Task: estimate the r2SCAN+D3(BJ) result for intermetallic Cu$_6$InSn (space group P-6m2).
Answer: volume 13.6 Å³ per atom

Task: estimate the PBEsol result for uranium nitride chloride (space group P4/nmm).
Answer: volume 16.9 Å³ per atom
As measured, it has a volume of 17.97 Å³/atom (diffraction).

Q: What does PET-OMat-S (machine-learned potential) give for lanthanum nickel aluminum germanide (LaNiAl$_4$Ge$_2$) (space group R-3m)?
A: The volume is 19.8 Å³ per atom.

Task: estimate the PBEsol result for cobalt phosphosulfide (space group Pmn2$_1$).
Answer: volume 13.0 Å³ per atom

Task: estimate the PBEsol result for titanium aluminum antimonide (Ti$_4$AlSb) (space group C2/m).
Answer: volume 16.9 Å³ per atom

Q: What does vdW-DF-cx give for lithium metatitanate (space group C2/c)?
A: The volume is 8.7 Å³ per atom.

Q: What does PBEsol give for rubidium cerium selenide (RbCeSe$_2$) (space group R-3m)?
A: The volume is 31.8 Å³ per atom.
When it is measured, the volume is 32.86 Å³/atom (153 K, diffraction).

Task: estimate the PBEsol result for intermetallic ZnGaBi (space group F-43m).
Answer: volume 23.5 Å³ per atom

Task: estimate the PET-OMat-S+D3(BJ) (machine-learned potential) result for MgZnTe2 (space group Pm).
Answer: volume 30.6 Å³ per atom

Task: estimate the SevenNet-0+D3(BJ) (machine-learned potential) result for YSI (space group Pmmn).
Answer: volume 33.4 Å³ per atom

Q: What does HSE06 give for RbCrVCl6 (space group P312)?
A: The volume is 28.6 Å³ per atom.

Q: What does PBEsol give for rock-salt potassium iodide?
A: The volume is 42.6 Å³ per atom.
When it is measured, the volume is 44.09 Å³/atom (diffraction).

Task: estimate the r2SCAN+D3(BJ) result for KRbLi2Te2 (space group P4mm).
Answer: volume 30.4 Å³ per atom

Task: estimate the HSE06 result for intermetallic ZrCoHg (space group P-62m) (remark: doubtful).
Answer: volume 18.1 Å³ per atom

Task: estimate the PET-OMAD-S+D3(BJ) (machine-learned potential) result for Zr$_2$HfS$_3$Se$_3$ (space group R3).
Answer: volume 21.5 Å³ per atom

Task: estimate the PBEsol result for barium hafnium zirconium oxide (Ba$_2$HfZrO$_6$) (space group Fm-3m).
Answer: volume 14.4 Å³ per atom

Task: estimate the r²SCAN result for SnCa$_{12}$Si$_3$O$_4$ (space group Pm).
Answer: volume 21.3 Å³ per atom

Task: estimate the HSE06 result for Zn2CdIn3P3Se3 (space group Cm).
Answer: volume 25.4 Å³ per atom

Task: estimate the r²SCAN result for sodium platinum oxide (Na$_4$PtO$_4$) (space group I4/m).
Answer: volume 13.0 Å³ per atom

Q: What does PBEsol give for Pd$_2$GdSiGe (space group Cmcm)?
A: The volume is 17.4 Å³ per atom.

Q: What does r²SCAN give for SiSn (space group P63mc)?
A: The volume is 27.2 Å³ per atom.

Q: What does r²SCAN give for intermetallic HfAgCuIn (space group F-43m)?
A: The volume is 17.6 Å³ per atom.

Q: What does SevenNet-l3i5 (machine-learned potential) give for lanthanum aluminate (space group C2/c)?
A: The volume is 14.7 Å³ per atom.
Measurements on LaAlO3 (Pm-3m) find a volume of 11.11 Å³/atom (diffraction).

Task: estimate the PBEsol result for intermetallic MoWNi$_6$Ga$_4$ (space group I4/mmm).
Answer: volume 12.1 Å³ per atom